Crystal; Space group; observed; Method; Remark; Atomic volume [Å³/atom]
RbLiCuAs; P21/m; -; DFT-PBEsol; -; 25
titania (TiO2); C2/c, monoclinic; TiO2 (P42/mnm): volume 10.38 Å³/atom (diffraction); rigid-ion Morse (force field); -; 17
ordered Mo0.75W0.25S2; Imm2, orthorhombic; -; MACE-MPA-0+D3(BJ) (machine-learned potential); -; 18
In7GaAl2P8Sb2; Pm; -; MACE-MPA-0+D3(BJ) (machine-learned potential); -; 25
Hf4TiVN4; Cm, monoclinic; -; SevenNet-0 (machine-learned potential); -; 13
SnSi2O6; C222, orthorhombic; -; DFT-HSE06; -; 16
Ta2CrMo2Fe; C2/m, monoclinic; -; DFT-r2SCAN; doubtful; 15
Ti3Ni4Si4; Immm, orthorhombic; -; PET-OMat-S (machine-learned potential); -; 13
ordered SrPtSi0.5Ge2.5; Amm2, orthorhombic; -; DFT-PBEsol; -; 20
La2AgCu; P4/mmm, tetragonal; -; DFT-PBEsol; -; 25
Al5Sb3Se3; Pmm2, orthorhombic; -; DFT-r2SCAN; -; 28
ZrTiNbSb; I4/mmm, tetragonal; -; DFT-r2SCAN; -; 20
VRu3Te6; R-3, rhombohedral; -; PET-OMat-S (machine-learned potential); -; 23
Ta6SnPb; F4132; -; DFT-PBEsol; -; 18
Mn4Co8ZnIn3; Pm-3m; -; DFT-r2SCAN; doubtful; 13
IrNi6Cu2Ag3; Immm, orthorhombic; -; DFT-r2SCAN; doubtful; 13